Computed values

At the r²SCAN level, AgMn2FeS4 (I-42m) shows a calculated bandgap of 0.63 eV. At the r2SCAN+U+rVV10 level, MnNbI6 (P312) shows a calculated bandgap of 0.00 eV. At the HSE06 level, Cd(OH)2·H2O (Cmc21) shows a calculated bandgap of 4.13 eV. According to r2SCAN+rVV10, Hf2PS2 (P63/mmc) has a calculated bandgap of 0.00 eV. At the HSE06 level, gittinsite (CaZrSi2O7) shows a calculated bandgap of 6.62 eV. According to r2SCAN0, SiO2 (Ama2) has a calculated bandgap of 8.68 eV. In experiments on SiO2 (P3221), the optical gap is 8.5 eV (the onset of absorption, not the exciton's peak, at 80 K, by optical absorption, on a single crystal). According to HSE06, LiAsF6 (R-3) has a calculated bandgap of 8.38 eV. According to HSE06, NaMg2AlS4 (Cm) has a calculated bandgap of 2.80 eV. According to HSE06, Lu(OH)3 (Cc) has a calculated bandgap of 6.51 eV. At the r²SCAN level, Sc3CrO6 (R-3) shows a calculated bandgap of 3.04 eV. According to HSE06, Bi2Ge2Te3Se2 (P-3m1) has a calculated bandgap of 1.04 eV. At the HSE06 level, Sr5Ti2O9 (I4/mmm) shows a calculated bandgap of 3.52 eV. According to HSE06, Ag2SrI4 (R3m) has a calculated bandgap of 2.50 eV. At the HSE06 level, Hg2HfI6 (R-3) shows a calculated bandgap of 2.59 eV. According to r²SCAN, K2Ba(O2)2 (C2/m) has a calculated bandgap of 2.88 eV. At the r2SCAN+U level, NaFe(SeO4)2 (C2/m) shows a calculated bandgap of 2.52 eV. At the HSE06 level, CaGeF6 (R-3) shows a calculated bandgap of 8.83 eV. At the GGA-PBE level, RaBr2 (Pnma) shows a calculated bandgap of 4.10 eV. According to HSE06, Li3CuSe2 (Ibam) has a calculated bandgap of 3.12 eV. According to HSE06, Mg2MnH7 (P42nm) has a calculated bandgap of 3.90 eV. At the r²SCAN level, Ho2SeS2 (C2) (remark: 4f levels left out) shows a calculated bandgap of 2.63 eV. According to r²SCAN, NaAlS2 (Pna21) has a calculated bandgap of 4.29 eV. At the r²SCAN level, NaLiS (P4/nmm) shows a calculated bandgap of 3.88 eV. At the HSE06 level, Ra2CdBi2 (Ibam) shows a calculated bandgap of 0.60 eV. According to r²SCAN, Ca3Fe2O5Cl2 (Fmm2) has a calculated bandgap of 1.72 eV. When Ca3Fe2O5Cl2 (I4/mmm) is measured, the optical gap is 2.08 eV (from a direct-gap Tauc fit, at an unstated temperature, by optical absorption). According to r²SCAN, TiCrBN (Cmcm) has a calculated bandgap of 0.00 eV. According to HSE06, Ba3As6P8 (C2/m) has a calculated bandgap of 1.71 eV. At the HSE06 level, Pb2HgCrO6 (P21/m) shows a calculated bandgap of 2.85 eV. At the HSE06 level, LuOCl (Pmmn) shows a calculated bandgap of 6.70 eV. At the HSE06 level, NaCuF4 (C2/m) shows a calculated bandgap of 3.91 eV. According to HSE06, Sr2IrH5 (I4mm) has a calculated bandgap of 1.21 eV. According to HSE06, SnO (Pmn21) has a calculated bandgap of 2.08 eV. In experiments on SnO (P4/nmm), the band gap is 0.7 eV.